* trigonal Hg2ZnS3 [P3m1]: HSE06 theoretical band gap Eg 0.68 eV
* fluorite-type SrCl2, P = 1.5 GPa: HSE06@PBE theoretical band gap Eg 6.82 eV [lab value: SrCl2 (Fm-3m) at ambient pressure: band gap = 7.5 eV (Cl K and L2)]
* AlB2-type MgB2 [P6/mmm], -0.8% uniaxial strain along [0001]: PBEsol theoretical band gap Eg 0.00 eV [lab value: unstrained MgB2 (P6/mmm): band gap = 0 eV (a metal, no gap)]
* trigonal ScAlNAs [P3m1], in the GaAlNAs lattice: HSE06 theoretical band gap Eg 0.73 eV
* 6H-SiC [P63mc], started as P63mc (form 2): HSE06 theoretical band gap Eg 2.94 eV [lab value: band gap = 3.0 eV (6H, 300 K)]
* Ruddlesden-Popper Ba2ZrO4: HSE06@PBE theoretical band gap Eg 4.95 eV
* half-Heusler TiCoSb [F-43m], (001) plane strained biaxially by +2.4%, remaining dimensions unchanged: GW (G0W0@PBE) theoretical band gap Eg 1.34 eV
* cubic BN [F-43m], (111) plane strained biaxially by +1%, remaining dimensions unchanged: non-SCC DFTB (tight binding) theoretical band gap Eg 8.67 eV [lab value: unstrained BN (cubic, F-43m): band gap = 6.4 eV]
* CsK2Bi [Fm-3m]: r²SCAN theoretical band gap Eg 0.96 eV
* cubic AuIn2 [Fm-3m], +0.5% uniaxial strain parallel to [001]: r²SCAN theoretical band gap Eg 0.00 eV [lab value: unstrained AuIn2 (Fm-3m): band gap = 0 eV (a metal, no gap)]
* cubic Rb2WCl6 [Fm-3m], in the Cs2WCl6 lattice: LAK theoretical band gap Eg 0.00 eV
* Al2PAs [P-4m2], +1% biaxial strain in the (001) plane: HSE06@PBE theoretical band gap Eg 1.93 eV
* cubic SrTe [Fm-3m], in the BaTe lattice: PBEsol0 theoretical band gap Eg 3.36 eV [lab value: unstrained SrTe (Fm-3m): smallest direct gap = 3.6 eV (optical spectroscopy)]
* RhS2 [Pa-3]: PBE theoretical band gap Eg 0.00 eV
* rhombohedral TiMoC [R3m], in the TiTaC lattice: PBE theoretical band gap Eg 0.00 eV
* Ba2InTaO6 [Fm-3m]: r²SCAN theoretical band gap Eg 4.76 eV
* InGaBN3 [Imm2]: HSE06 theoretical band gap Eg 2.28 eV
* zinc-blende CdTe [F-43m], at 2 GPa: PBEsol theoretical band gap Eg 0.78 eV [lab value: CdTe (zincblende, F-43m) at ambient pressure: band gap = 1.56 eV (300 K)]
* low quartz (SiO2), under biaxial strain of -2.4% in the (0001) plane: HSE06@PBE theoretical band gap Eg 7.81 eV [lab value: unstrained SiO2 (quartz, P3121): band gap = 9.0 eV (approximate)]
* B2NP [P-4m2], +0.5% uniaxial strain along [001]: GLLB-SC theoretical band gap Eg 0.82 eV
* B3 AlP, under biaxial strain of +1.5% in the (001) plane: GW (G0W0@PBE) theoretical band gap Eg 2.13 eV [lab value: unstrained AlP (F-43m): band gap = 2.5 eV (0 K)]
* Heusler YPd2Sn: WC theoretical band gap Eg 0.00 eV [lab value: band gap = 0 eV (a metal, no gap)]
* tetragonal LiBO2, under biaxial strain of +0.75% in the (001) plane: HSE06@PBE theoretical band gap Eg 9.23 eV [lab value: unstrained LiBO2 (P21/c): optical gap = 7.56 eV (vacuum-UV transmission cutoff)]
* FeAsS [P21/c]: LDA theoretical band gap Eg 0.80 eV [lab value: band gap = 0.78 eV]